Calculated properties

When Cu$_2$ZnSiO$_4$ (No. 82) is calculated with DFT-PBEsol, the density of states within about 0.2 eV of the Fermi energy is 0.557 states/eV per atom.

We ran PET-MAD-S 1.6 (machine-learned potential) on Ag$_2$ZnSiSe$_4$ (No. 82) and found that its mean atomic volume is 24.1 Å³ per atom.

We ran DFT-r2SCAN on LiScC (No. 216) and found that its electron band mass is 0.83 mₑ.

When Ta3Ga4 (Immm) is calculated with DFT-PBEsol, the density of states within about 0.4 eV of the Fermi energy is 0.469 states/eV per atom and the highest Γ-point phonon frequency of the simulation cell is 276.7 cm⁻¹.

When ScTi$_3$N$_4$ (No. 221) is calculated with HISS, the density of states within about 0.2 eV of the Fermi energy is 0.273 states/eV per atom.

We ran DFT-PBEsol on Ba2SrZn2 (P-3m1) and found that its in-plane ρλ product is 17.50 10⁻¹⁶ Ω m², its (ρλ)_c is 16.16 10⁻¹⁶ Ω m², its Poisson's ratio (Hill) is 0.269, its isotropic aggregate V$_P$ is 2.579 km s⁻¹, its shear sound speed (polycrystalline) is 1.450 km s⁻¹ and its Debye temperature Θ$_D$ from the average sound velocity is 145.4 K.

In experiments on unstrained Na (Im-3m), the volume is 37.71 Å³/atom (5 K, diffraction). When Na (No. 229) (-0.75% isotropic strain within the (111) plane) is calculated with rVV10 (remark: doubtful: the k-mesh, or the interpolation on it, may be too coarse), the mean atomic volume is 34.4 Å³ per atom.

We ran DFT-r2SCAN on Ca$_3$PbSe$_4$ (No. 47) and found that its cell length a is 4.239 Å, its lattice parameter b is 6.011 Å, its lattice parameter c is 8.517 Å, its mass density is 4.923 g/cm3 and its average nearest-neighbour interatomic distance is 2.977 Å.